{"formula": "Zr3Ti3Sn2Pb", "sg": "P-62m", "xc": "HSE06 hybrid DFT", "computed band-gap energy [eV]": 0.00}
{"formula": "(110)-oriented β-Co2As2O7 surface", "case": "film thickness 5.0 Å", "xc": "PBEsol+DMFT", "computed band-gap energy [eV]": 3.75}
{"formula": "Pt2CoNiAl6", "sg": "Pm", "xc": "r2SCAN meta-GGA", "atomic volume [Å3/atom]": 14.7}
{"formula": "beta-Nb2C", "case": "Sr substituting for Nb, on 1 of 18 sublattice sites", "xc": "r2SCAN meta-GGA", "electronic DOS in a window of about ±0.4 eV centered on the Fermi energy [states/eV per atom]": 0.544}
{"formula": "Y2NbIr3", "sg": "P6_3/mmc", "case": "Hf substituting for Nb, on 1 of 6 sublattice sites", "xc": "HSE06 hybrid DFT", "energy of substitution [eV]": -0.55}
{"formula": "ordered In0.25Al0.75BAs2", "sg": "Cm", "case": "C substituting for As (site 7 of 8), on 1 of 24 sublattice sites", "xc": "HSE06 hybrid DFT", "electronic DOS in a window of about ±0.4 eV centered on the Fermi energy [states/eV per atom]": 0.076}
{"formula": "antiperovskite Ba3SnO", "sg": "Pm-3m", "case": "P substituting for Sn, 1 in 7", "xc": "r2SCAN meta-GGA", "computed energy gap between occupied and unoccupied states [eV]": 0.000}
{"formula": "(001)-oriented ordered BaSe0.5Te0.5 surface", "sg": "Pmmn", "case": "film thickness 9.6 Å", "xc": "SevenNet-l3i5+D3(BJ) (machine-learned potential)", "γ_surf [J m⁻²]": 0.58}
{"formula": "(111)-oriented WIr3 surface", "sg": "Pm-3m", "case": "film thickness 6.7 Å", "xc": "r2SCAN meta-GGA", "mean nearest-neighbour (NN) spacing [Å]": 2.671, "slab thickness d between the centres of the outermost atoms [Å]": 4.340, "closest atom–atom distance [Å]": 2.660}
{"formula": "AlCo15Si16", "sg": "R3", "xc": "r2SCAN meta-GGA", "a-axis lattice constant [Å]": 12.45, "lattice parameter c [Å]": 7.687}
{"formula": "La5Co2Ge", "sg": "Fmmm", "case": "neutral Ge monovacancy, supercell of 32 atoms", "xc": "DFT-LDA", "electronic DOS in a window of about ±0.4 eV centered on the Fermi energy [states/eV per atom]": 0.989}
{"formula": "Sb3GaSe6", "sg": "Cmc2_1", "case": "I substituting for Se (site 1 of 4), on 1 of 24 sublattice sites", "xc": "HSE06+D3(BJ)", "computed maximum gap around the Fermi energy [eV]": 0.768, "computed energy gap between occupied and unoccupied states [eV]": 0.000}
{"formula": "AlB2-type ScB2", "sg": "P6/mmm", "case": "Zn substituting for Sc, on 1 of 8 sublattice sites", "xc": "PET-OMAD-S (machine-learned potential)", "energy of substitution [eV]": 3.65}
{"formula": "TaW2", "sg": "P6_3/mmc", "xc": "DFT (PBEsol)", "electronic DOS in a window of about ±0.4 eV centered on the Fermi energy [states/eV per atom]": 0.819}
{"formula": "Y3GaS6", "sg": "Cmc2_1", "case": "In substituting for Ga, on 1 of 4 sublattice sites", "xc": "HSE06 hybrid DFT", "computed maximum gap around the Fermi energy [eV]": 3.106, "computed energy gap between occupied and unoccupied states [eV]": 3.106, "experiment": "undoped Y3GaS6 (Cmc21): band gap 2.88 eV (powder, optical absorption edge)"}
{"formula": "(11-20)-oriented CuCoS2 surface", "sg": "R-3m", "case": "film thickness 14.9 Å", "xc": "DFT (PBEsol)", "remark": "doubtful: the gap is so narrow that the bands may be crossed or inverted", "computed min. direct gap [eV]": 0.098}
{"formula": "MoSi3C4", "sg": "Cm", "case": "(010) surface, 7.7 Å film", "xc": "DFT-LDA", "workfunction [eV]": 4.86}
{"formula": "Ta4Mo", "case": "film, in (001) orientation,, ~8 Å thick ({100} of the parent cubic lattice), outermost Ta replaced by Zr", "xc": "HSE06 hybrid DFT", "magnetic moment [μ_B/atom]": 0.13}
{"formula": "(11-20)-oriented TlMnSbI6 surface", "sg": "P312", "case": "film thickness 7.5 Å", "xc": "PBEsol+DMFT", "largest lasting magnetic moment of any d shell in the paramagnetic regime [μ_B]": 4.863, "largest instantaneous d-electron local moment [μ_B]": 4.877}
{"formula": "ordered PbS0.25Se0.5Te0.25", "sg": "P2/m", "case": "neutral Pb antisite on the Te site, supercell of 32 atoms", "xc": "r2SCAN+rVV10", "remark": "doubtful: the moment doesn't fit the electron count, so bands are partly filled on this k-mesh", "net spin magnetic moment per cell [μ_B]": 1.662, "maximum local spin moment [μ_B]": 0.419}
{"formula": "chalcopyrite MgSiAs2", "sg": "I-42d", "case": "Cl substituting for As, 3.12% Cl", "xc": "DD-RSH-CAM", "remark": "doubtful: the cell's symmetry or starting geometry may have kept it from a lower structure", "computed maximum gap around the Fermi energy [eV]": 0.959, "computed energy gap between occupied and unoccupied states [eV]": 0.959, "net spin magnetic moment per cell [μ_B]": 2, "maximum local spin moment [μ_B]": 0.234, "experiment": "undoped MgSiAs2 (I-42d): optical gap 1.83 eV (at an unstated temperature)"}
{"formula": "(100)-oriented MnFeAl2 surface", "sg": "I-4m2", "case": "film thickness 5.4 Å", "xc": "MACE-MPA-0 (machine-learned potential)", "γ_surf [J m⁻²]": 1.90}
{"formula": "Ti2Ni2AlBi", "sg": "I-42d", "xc": "HSE06 hybrid DFT", "computed band-gap energy [eV]": 0.68}
{"formula": "A15 V3Pt", "sg": "Pm-3n", "case": "W substituting for Pt, 1 in 8", "xc": "r2SCAN+rVV10", "electronic DOS in a window of about ±0.4 eV centered on the Fermi energy [states/eV per atom]": 1.016}
{"formula": "Zr2MnIr2NiAl2", "sg": "P-4m2", "xc": "r2SCAN meta-GGA", "a-axis lattice constant [Å]": 4.384, "lattice parameter c [Å]": 6.238}
{"formula": "RbMoPO5Cl", "sg": "P4/nmm", "case": "(100) surface, 6.5 Å film", "xc": "r2SCAN meta-GGA", "γ_surf [J m⁻²]": 0.21}
{"formula": "(110)-oriented BeSiSb2 surface", "sg": "I-42d", "case": "film thickness 10.2 Å", "xc": "DFT-LDA", "conduction band minimum below the vacuum level [eV]": 4.70}
{"formula": "TaFe2Sn", "sg": "Fm-3m", "case": "Ga substituting for Sn, 1 in 8", "xc": "SevenNet-l3i5 (machine-learned potential)", "remark": "not the ground state", "energy of substitution [eV]": -0.82}
{"formula": "wurtz-stannite Ag2HgGeS4", "sg": "Pmn2_1", "xc": "HSE06 hybrid DFT", "median energy of optical transitions [eV]": 6.437}
{"formula": "SrPtH4", "sg": "Immm", "case": "neutral H monovacancy, pure-element reservoirs, 36-atom supercell", "xc": "PET-OMat-S (machine-learned potential)", "energy of formation [eV]": 1.20}
{"formula": "(110)-oriented Au3Sn2Sb2 surface", "sg": "C2/m", "case": "film thickness 12.1 Å", "xc": "r2SCAN meta-GGA", "electronic DOS in a window of about ±0.2 eV centered on the Fermi energy [states/eV per atom]": 0.439}
{"formula": "Sb3As5Se12", "sg": "Pm", "xc": "HSE06+D3", "atomic volume [Å3/atom]": 26.0}